Calculated properties

When cubic double perovskite Ba₂ZnWO₆ (geometry: r2SCAN) is calculated with hybrid DFT (HSE06), the theoretical VBM–CBM gap is 4.5 eV. We ran hybrid DFT (HSE06) on CePt2 (Fd-3m) (remark: in its own antiferromagnetic order) and found that its net magnetization is 0.0 μB/atom. We ran DFT (r2SCAN) on akimotoite (MgSiO₃) and found that its volume is 9 Å³/atom. As measured, MgSiO3 (R-3) has a volume of 8.75 Å³/atom (diffraction). When CuV₂S₄ (Fd3̄m) is calculated with rVV10 (remark: in its own antiferromagnetic order), the net magnetization is 0.0 μB/atom. We ran r2SCANh on KTA (KTiO(AsO₄)) and found that its static dielectric constant ε0 is 17. In experiments on KTiO(AsO4) (Pna21), the static permittivity is 18. When Cs₃Sb₂Br₉ (P3̄m1) is calculated with BEEF-vdW, the theoretical min. direct gap is 2.13 eV. Measurements on it find a band gap of 2.36 eV (trigonal). When La3S4 (I-43d) is calculated with optB86b-vdW, the volume is 23 Å³/atom. Experimentally, La3S4 (I-43d) has a volume of 23.52 Å³/atom (diffraction). When EuB6 (Pm-3m) is calculated with DFT (LDA) (remark: in its own antiferromagnetic order), the net magnetization is 0.0 μB/atom. When EuB6 (Pm-3m) is measured, the saturation moment per atom is 1 μB (cubic hexaboride). We ran RPBE on cubic Cu₃N and found that its volume is 14 Å³/atom. In the lab, it shows a volume of 13.87 Å³/atom (diffraction). We ran QSGW with the vertex on stibnite Sb2S3 (Pnma) (on the r2SCAN+rVV10 structure) and found that its theoretical min. direct gap is 2.10 eV. Measurements on it find a smallest direct gap of 1.72 eV (single crystal, direct, optical absorption). When PbFeO(BO₃) (Pnma) is calculated with B3LYP, the E_f is -2.0 eV/atom. When rhombohedral BiI₃ (R3̄) is calculated with optB88-vdW, the E_f is -0.5 eV/atom. Experiment gives BiI3 (R-3) a formation enthalpy of -150.7 kJ/mol (298 K). When CeN (Fm-3m) is calculated with DFT (PBE), the lattice constant a is 5.053 angstrom. Experimentally, it has a = 5.023 Å (NaCl type). When Ba2YGaTe5 (Cmc21) (on the r2SCAN+rVV10 structure) is calculated with DD-RSH-CAM (remark: without spin–orbit coupling, which may invert its bands), the theoretical VBM–CBM gap is 1.4 eV. In experiments on Ba2YGaTe5 (Cmc21), the band gap is 1.08 eV (powder, diffuse reflectance). When orthorhombic VIr is calculated with rev-vdW-DF2, the net magnetization is 0.0 μB/atom. When Au₂HfAl (Fm3̄m) is calculated with hybrid DFT (HSE06), the lattice constant a is 6.566 angstrom. Measurements on it find a = 6.55 Å (Cu2AlMn type, from two-phase alloy of this nominal composition, X-ray powder diffraction). When LaOs2 (P63/mmc) is calculated with rVV10, the volume is 20 Å³/atom. In the lab, LaOs2 (Fd-3m) shows a volume of 19.29 Å³/atom (diffraction). When alpha-As2Te3 (C2/m) is calculated with revPBE+D3, the lattice constant a is 13.853 angstrom, the lattice parameter b is 4.008 angstrom, the c-axis lattice parameter is 9.568 angstrom and the β angle is 96.35 °. Experimentally, it has a = 14.342, b = 4.016, c = 9.89 Å (300 K, powder X-ray diffraction, on the paper's own axes). When spinel NiCr₂O₄ (Fd3̄m) is calculated with AM05, the volume is 10 Å³/atom. In the lab, it shows a volume of 10.24 Å³/atom (302 K, diffraction). We ran vdW-DF-cx on MgIn2S4 (Imma) (remark: in the model cell's axes, which needn't be the real crystal's) and found that its elastic stiffness c11 is 120 GPa, its elastic stiffness c12 is 37.1 GPa, its elastic stiffness c13 is 62.3 GPa, its elastic stiffness c33 is 88.4 GPa, its elastic stiffness c44 is 37.7 GPa and its elastic stiffness c66 is 13.2 GPa. When defect chalcopyrite CdIn₂Te₄ is calculated with optB86b-vdW, the volume is 35 Å³/atom. Experiment gives CdIn2Te4 (I-4) a volume of 34.10 Å³/atom (diffraction). We ran BEEF-vdW on cubic Na₂S and found that its incompressibility is 30 GPa. Measurements on Na2S (Fm-3m) find a bulk modulus of 49.4 GPa (antifluorite, isothermal, literature value used as model input). When ZnWO₄ (P2/c) is calculated with MS2, the E_f is -1.9 eV/atom. Experiment gives it a formation enthalpy of -294.6 kcal/mol (sanmartinite, 298 K). When CdCl2-type NiCl₂ is calculated with BEEF-vdW, the lattice constant a is 3.533 angstrom and the c-axis lattice parameter is 18.059 angstrom. Experimentally, it has a = 3.481, c = 17.3 Å (CdCl2 type, 298 K).